crystal, space group, system, theory, remark, computed minimum direct band gap [eV], lab value
tetragonal lithium lutetium fluoride, I4_1/a, -, GGA-PBEsol, -, 7.346, band gap 11.0 eV (scheelite)
triclinic Br1 F6 Hg1 P1, P1, "free-standing 2D crystal, 2L", DFT-LDA, doubtful: the gap is so narrow that the bands may be crossed or inverted, 0.210, -
InGa4Sb5, Imm2, "(100) surface, 8.8 Å film", HSE, -, 1.191, -
tetragonal ordered AlP0.2Sb0.8, I-4, "(100) face, 14.2-Å-thick slab", HSE, -, 0.747, -
BaCuO4, P-1, -, HSE12s, -, 2.368, -
monoclinic lutetium pyrosilicate, P2_1/c, "(010) face, 10.6-Å-thick slab", HSE, -, 5.669, "bulk Lu2Si2O7 (C2/m): optical gap 7.15 eV (10 K, exciton peak in synchrotron VUV luminescence excitation)"
BaAlSnH, P3m1, "(11-20) surface, 4.6 Å film", r²SCAN, -, 0.843, -
rhombohedral ordered Ga0.75Al0.25N, R3m, "(11-20) face, 4.7-Å-thick slab", HSEsol+SOC, -, 2.463, "Ga0.75Al0.25N (alloy, P63mc): band gap 3.95 eV (film, 106 nm, 300 K, spectroscopic ellipsometry)"
tetragonal As1 Au1 O4, I-4, -, HSE, -, 3.979, -
rhombohedral Be1 K4 P2, R-3m, "(11-20) face, 8.3-Å-thick slab", GGA-PBEsol, -, 0.366, -
tetragonal Fr1 K2 Nb1 O4, I-42m, "(100) face, 6.5-Å-thick slab", HSE, -, 4.303, -
rhombohedral C1 Sc2 Se1, R3m, "(11-20) face, 5.6-Å-thick slab", HSE, -, 1.610, -
cubic Ga1 Mg1 Nb1 Os1, F-43m, -, r²SCAN, -, 1.096, -
orthorhombic Ag2 Sn1 Te3, Cmc2_1, "(100) face, 6.7-Å-thick slab", HSE, -, 1.758, -
monoclinic ordered Hf0.6Zr0.4S0.2Se1.8, Cm, "free-standing 2D crystal, 2L", r2SCAN+D3(BJ), -, 0.842, -
hexagonal Ba1 O3 Pd1, P6_3mc, "(10-10) face, 9.8-Å-thick slab", r2SCAN+D3(BJ), -, 2.119, -